Within r²SCAN+SOC, BaNiSn3 (I4mm) (+2% biaxial strain in the (001) plane) is found to have a volume per atom of 26.2 Å³ per atom.
Within LDA, ZnAu2Sc3 (P4/mmm, No. 123) is found to have a volume per atom of 17.7 Å³ per atom.
Within PBEsol, Al2SrAs2 (P63/mmc, No. 194) is found to have a volume per atom of 24.4 Å³ per atom.
Within PET-OMat-S (machine-learned potential), B2NP (P-4m2, No. 115) ((001) plane strained biaxially by -2%) is found to have a volume per atom of 8.5 Å³ per atom.
ThLi2Rb2O4 (C2/m, No. 12) ((010) plane strained biaxially by +1.5%) was studied in r²SCAN+D3(BJ)-ATM, where its volume per atom equals 16.3 Å³ per atom.
Within r²SCAN-L, B2 RuAl (Pm-3m) (-0.5% biaxial strain in the (110) plane) is found to have a volume per atom of 13.3 Å³ per atom. In the lab, unstrained RuAl (Pm-3m) shows a volume of 13.39 Å³/atom (diffraction).
Within HSE06, Fe5Mn (F-43m, No. 216) (5 GPa) is found to have a volume per atom of 13.0 Å³ per atom.
Within r2SCAN, Be2Cd2S3Te (R3m) is found to have a volume per atom of 21.9 Å³ per atom.
Ni2Nb (Immm, No. 71) was studied in PBEsol, where its volume per atom equals 12.6 Å³ per atom.
Pt2Si2S3O3 (Cm, No. 8) was studied in r²SCAN+rVV10, where its volume per atom equals 16.4 Å³ per atom.
MoNbN (P4/nmm, No. 129) ((001) plane strained biaxially by +1%) was studied in MACE-MPA-0 (machine-learned potential), where its volume per atom equals 12.6 Å³ per atom.
Within PET-OMat-S (machine-learned potential), Zn2SrBa3As2Sb2 (Pm, No. 6) is found to have a volume per atom of 35.1 Å³ per atom.
InIr2Ti (Fm-3m, No. 225) was studied in r2SCAN, where its volume per atom equals 15.9 Å³ per atom.
Within HSE06, Zn2Ti (P-3m1, No. 164) is found to have a volume per atom of 15.0 Å³ per atom. As measured, Zn2Ti (P63/mmc) has a volume of 15.19 Å³/atom (diffraction).
KTaO3 (Amm2) was studied in PBEsol, where its volume per atom equals 12.7 Å³ per atom. As measured, KTaO3 (Pm-3m) has a volume of 12.69 Å³/atom (298 K, diffraction).
TlKTeSe4 (Cm, No. 8) was studied in r2SCAN, where its volume per atom equals 30.5 Å³ per atom.